Calculated properties

Within PBEsol, Lu₂SbBi (#166) (remark: without LO-TO splitting) is found to have a maximum zone-center phonon frequency (no LO-TO splitting) of 142 cm⁻¹.

CdHg₄Se₅ (#82) (biaxially strained by -4.5% in the (001) plane) was studied in r²SCAN, where its cell volume per atom equals 29 Å³/atom.

Within GW (G₀W₀@HSE06), antifluorite rubidium monoxide (at p = 1 GPa) is found to have a computed band-gap energy of 3.4 eV.

Within TPSS, Li₂CP₂ (#139) (remark: doubtful) is found to have a conduction-band effective mass of 0.30 m_0.

As measured, unstrained Nb3B4 (Immm) has a volume of 10.97 Å³/atom (diffraction). Nb₃B₄ (#71) (biaxially strained by +2% in the (100) plane) was studied in PBEsol, where its cell volume per atom equals 11 Å³/atom.

PtPdSi₂ (#11) (biaxially strained by +2.4% in the (010) plane) was studied in PBEsol, where its electronic density of states near the Fermi level (within about 0.2 eV) equals 0.264 states/eV per atom, its energy difference ΔE with respect to the unstrained lattice equals 9.921 meV/atom and its average in-plane stress (σxx + σyy)/2 (tensile > 0) equals 4.319 GPa.

Within r2SCAN+D3(BJ)-ATM, Nb2MoVS8 (Pmm2) is found to have an electronic density of states near the Fermi level (within about 0.4 eV) of 0.338 states/eV per atom and a largest single-site spin moment (m_max) of 1.238 μB.

Within HSE06, CuAs₂O₆ (#2) (cell parameters taken from CuV₂O₆) is found to have a magnetization M of 0.1 μB/atom.

Within r²SCAN, Ca₄Ni₄Ga (#12) is found to have a cell length a of 10.52 angstrom, a unit-cell parameter b of 4.109 angstrom, a lattice parameter c of 8.854 angstrom, a crystal density of 4.245 g/cm^3, an average nearest-neighbour interatomic distance of 2.586 angstrom and a β angle of the conventional unit cell of 108.1 degrees.

Within r²SCAN, LaTaN₂O (#69) is found to have a conduction-band effective mass of 0.38 m_0.

Within HSE06+D3, C₁₄H₈Hg₂I₄S₆ (#2) (biaxially strained by +0.75% in the (001) plane) is found to have a computed band-gap energy of 2.7 eV.

Pd₃Cu₂AgIn₂ (#160) was studied in optB88-vdW (remark: doubtful: it includes the strain energy of another functional's geometry), where its E_form equals -0.2 eV per atom.

Experimentally, TiO2 (P42/mnm) has a C33 of 480 GPa (rutile, 298 K), a C44 of 124.4 GPa (rutile, single crystal, 298 K, adiabatic) and a Poisson's ratio of 0.28 (296 K, purity 99.6%, sample density 4.01 g/cm3). Within r²SCAN, rutile TiO2 (P42/mnm) is found to have an elastic stiffness constant C33 of 514.5 GPa, an elastic stiffness constant C44 of 127.5 GPa and a νH of 0.283.

Al₅PAs₄ (#44) was studied in optB88-vdW, where its computed band-gap energy equals 1.7 eV.

Within PBEsol, Ba₃Ti₂O₇ (#44) is found to have a computed direct band gap of 2.263 eV.

Co₂PdNi₂ (#12) was studied in r²SCAN, where its electronic density of states near the Fermi level (within about 0.2 eV) equals 0.977 states/eV per atom, its spin polarisation of the electronic states near the Fermi level equals -73.18 % and its largest single-site spin moment (m_max) equals 1.968 μB.